When Mg3Ge2Te2 (P-3m1) is calculated with HSE06, the calculated direct band gap is 0.80 eV and the calculated Eg^SOC is 0.18 eV.
We ran HSE06 on cubic AlLaO3 (Pm-3m, No. 221) and found that its calculated direct band gap is 5.03 eV, its volumetric mass density is 6.59 g/cm³ and its energy relative to competing phases is -40 meV/atom. In the lab, AlLaO3 (perovskite, R-3c) shows a band gap of 5.6 eV. In the lab, AlLaO3 (pseudocubic perovskite, R-3c) shows a density of 6.51 g/cm³ (single crystal, 298 K).
We ran HSE06 on monoclinic As2B3P (Cc, No. 9) and found that its calculated direct band gap is 2.58 eV and its calculated Eg^SOC is 1.78 eV.
When tetragonal Cs2FO4SrTa (P4/nmm, No. 129) is calculated with r2SCAN, the calculated direct band gap is 3.89 eV.
We ran HSE06 on tetragonal Br8CdPb2Zn (I-4, No. 82) and found that its calculated direct band gap is 4.24 eV.
We ran HSE06 on tetragonal MgO5Zn4 (I-4m2, No. 119) and found that its calculated direct band gap is 2.79 eV, its volumetric mass density is 5.10 g/cm³ and its energy relative to competing phases is 31 meV/atom. As measured, Zn0.8Mg0.2O (alloy, Fm-3m) has a smallest direct gap of 4.73 eV (film, abstract says band gap).
When MgAs2O6 (P-31m) is calculated with HSE06, the calculated direct band gap is 5.62 eV, the volumetric mass density is 5.02 g/cm³ and the energy relative to competing phases is -38 meV/atom.
When Be3(PO4)2 (Fdd2) is calculated with HSE06, the calculated direct band gap is 8.39 eV, the volumetric mass density is 2.79 g/cm³ and the energy relative to competing phases is -64 meV/atom.
We ran HSE06 on WMoO6 (P21/c) and found that its calculated direct band gap is 2.87 eV.
We ran HSE06 on TlAgF2 (R-3m) and found that its calculated direct band gap is 2.96 eV.
We ran HSE06 on InGa2N3 (Cmc21) and found that its calculated direct band gap is 1.99 eV and its volumetric mass density is 6.49 g/cm³.
We ran r2SCAN+rVV10 on rhombohedral As5Ir7Se8Te3 (R3, No. 146) and found that its calculated direct band gap is 1.24 eV.
When monoclinic Cu2HgSe2SiTe2 (C2, No. 5) is calculated with HSE06, the calculated direct band gap is 0.84 eV.
We ran HSE06 on trigonal Se2Te (P-3m1, No. 164) and found that its calculated direct band gap is 0.33 eV.
When ScGa3O6 (Pna21) is calculated with r2SCAN, the calculated direct band gap is 3.96 eV.
When Ca2Cd15Al2Si6O32 (P-1) is calculated with r2SCAN, the calculated direct band gap is 2.08 eV.